Simulation summary

When GaLiS₂ (P3m1, No. 156) is calculated with PBEsol, the volume is 20 Å³/atom. As measured, GaLiS2 (Pna21) has a volume of 19.90 Å³/atom (diffraction).